Calculations on the (100) surface of HfV2P (Cmcm) (5.0 Å film) with r²SCAN+SOC yield a density of states within about 0.2 eV of the Fermi energy of 1.015 states/eV per atom. Calculations on P substituting for S (5-fold site) in Y2OS2 (P21/c) (1 in 16) with optPBE-vdW yield a total magnetization of the cell of 0.998 Bohr magnetons and a maximum atom-resolved spin moment of 0.274 Bohr magnetons. With DFT-LDA, we obtain for tin ditelluride (SnTe₂) (No. 137) (remark: doubtful: it relaxed to a cell whose proportions differ from the given one's by over 8%) a C33 of 37.13 GPa, a C44 of 7.94 GPa and an isotropic Poisson ratio (VRH) of 0.382. Calculations on the (110) surface of Heusler HfNi₂Al (10.6 Å thin film) with HSE12s+SOC yield a density of states within about 0.2 eV of the Fermi energy of 0.444 states/eV per atom. Calculations on the (112̄0) surface of Mg₄Pd₂GaAl (No. 187) (4.4 Å thin film) with r2SCAN meta-GGA yield a surface energy of 1.1 J/m2. With DD-PBE0, we obtain for the neutral V_Zn defect in rock-salt zinc monoxide (32-atom simulation cell) a theoretical highest occupied to lowest unoccupied eigenvalue gap of 0.000 eV, a total magnetization of the cell of 2 Bohr magnetons and a maximum atom-resolved spin moment of 0.129 Bohr magnetons. With GGA-PBEsol, we obtain for SnGeTe₂ (No. 8) a shortest interatomic distance of 2.843 Å. With HSE06 hybrid DFT, we obtain for the Pt_Rh defect (site 1 of 3) in Sr₂Rh₄CuSb₃ (No. 21) (1 of 12 replaced) (remark: doubtful: it includes the strain energy of another functional's geometry) a ΔE_sub of 0.2 eV. With GGA-PBEsol, we obtain for the (101̄0) surface of La₃Ir₂PtSn₃ (No. 189) (13.0 Å thin film) a workfunction of 2.8 eV. Calculations on a neutral Cu interstitial in CdHgZn2Te4 (Amm2) (32-atom cell, from the pure elements) with r²SCAN+rVV10 yield an energy of formation of 2.1 eV. With r2SCAN meta-GGA, we obtain for the neutral V_Nb defect in HfTi₅Nb₂N₈ (No. 139) (32-atom simulation cell) a density of states within about 0.4 eV of the Fermi energy of 0.402 states/eV per atom. With vdW-DF2, we obtain for the (10-10) surface of Y3CuGa2Al3 (P-62m) (12.0 Å film) (remark: doubtful: it includes the strain energy of another functional's geometry) a surface energy of 1.0 J/m2. With r2SCAN meta-GGA, we obtain for the (112̄0) surface of Ta₂BP (No. 194) (8.3 Å thin film) a theoretical band gap of 0.0 eV. With HSEsol, we obtain for the (100) surface of sodium iodate (NaIO₃) (No. 62) (9.6 Å thin film) (remark: doubtful: it includes the strain energy of another functional's geometry) a surface energy of 0.3 J/m2. Calculations on the (110) surface of Mn₂Al (No. 139) (9.7 Å thin film) with HSE06 hybrid DFT yield a density of states within about 0.2 eV of the Fermi energy of 0.288 states/eV per atom. Calculations on Li2TlCl3 (P-4m2) with HSE06 hybrid DFT yield a bulk modulus of 24 GPa. Calculations on the Bi_Se defect (site 1 of 2) in PtSSe (No. 12) (1 of 8 replaced) with r²SCAN+D3(BJ) yield a cell parameter a of 21.24 Å, a b of 3.671 Å, a unit-cell parameter c of 6.356 Å, an average distance from the dopant site to its 3 nearest neighbors of 2.721 Å and a per-atom volume change ΔV/V_0 of -1.121 %. With HSE06 hybrid DFT, we obtain for Ir₇Rh₃ (No. 12) a density of states within about 0.2 eV of the Fermi energy of 0.782 states/eV per atom. With r2SCAN meta-GGA, we obtain for Co substituting for Cu (next to 8 Al and 4 Pt) in Pt3Cu2Al3 (P4mm) (1 in 8) (remark: doubtful) a ΔE_sub of -0.3 eV. Calculations on the neutral Al_N defect (site 2 of 4) in Y₆ScAlN₈ (No. 166) (48-atom simulation cell) with r²SCAN+D3(BJ) (remark: doubtful: the moment doesn't fit the electron count, so bands are partly filled on this k-mesh) yield a total magnetization of the cell of 1.742 Bohr magnetons and a maximum atom-resolved spin moment of 0.431 Bohr magnetons. With vdW-DF2, we obtain for the Co_Ni defect in Ni₂Si₃ (No. 194) (1 of 12 replaced) a density of states within about 0.4 eV of the Fermi energy of 0.288 states/eV per atom. With OFR2, we obtain for the neutral V_Au defect (site 2 of 3) in Sr₂Au₄AgSn₃ (No. 115) (30-atom simulation cell) a density of states within about 0.4 eV of the Fermi energy of 0.414 states/eV per atom. In the lab, LiPF6 (R-3) shows a formation enthalpy of -2296 kJ/mol (298.15 K). With GGA-PBEsol, we obtain for lithium hexafluorophosphate (LiPF₆) (No. 225) an enthalpy of formation of -2.8 eV atom⁻¹. With r2SCAN meta-GGA, we obtain for the neutral V_Te defect (site 2 of 3) in MgHg₃Te₄ (No. 31) (32-atom supercell, elemental reference states) an energy of formation of 1.9 eV.